First-principles data

(PCl4)(ClO4) [I-4] | r2SCAN+D4 | average volume per atom: 20.0 A^3/atom
CuFe2S6 [Pmn2_1] | DFT (PBE) | average volume per atom: 14.7 A^3/atom
KHSO4 [P1] | DFT (r2SCAN) | average volume per atom: 13.7 A^3/atom [expt.: KHSO4 (Pbca): volume = 13.96 Å³/atom (294 K, diffraction)]
Heusler Rh2MnAl | DFT (r2SCAN) | average volume per atom: 13.6 A^3/atom
LiScSn [P63/mmc] | DFT (r2SCAN) | average volume per atom: 20.3 A^3/atom
Ba4MnO5 [Pmmn] | DFT (r2SCAN) | average volume per atom: 19.2 A^3/atom
Lu3SbN [I41/amd] | DFT (r2SCAN) | average volume per atom: 21.5 A^3/atom
Li4Ni3O6 [C2/m] | DFT (r2SCAN) | average volume per atom: 8.7 A^3/atom
Ba2LaTaO6 [R-3] | hybrid DFT (HSE06) | average volume per atom: 16.1 A^3/atom
Cu2Ni3O5 [C2/m] | PBE+U | average volume per atom: 10.0 A^3/atom
Nb3V3O13 [Cm] | DFT (r2SCAN) | average volume per atom: 12.7 A^3/atom
LiCrPb6S2 [Cm] | DFT (PBEsol) | average volume per atom: 24.2 A^3/atom
LiCuCr2Se4 [R3m] | r2SCAN+rVV10 | average volume per atom: 18.6 A^3/atom
Co3Si [Fm-3m] | DFT (r2SCAN) | average volume per atom: 10.6 A^3/atom
YBi2Cu2O4Se2 [I4/mmm] | r2SCAN+rVV10 | average volume per atom: 16.6 A^3/atom [expt.: volume = 16.58 Å³/atom (diffraction)]
Rb2Au3Tl [Pmma] | DFT (PBE) | average volume per atom: 31.2 A^3/atom [expt.: volume = 28.76 Å³/atom (293 K, diffraction)]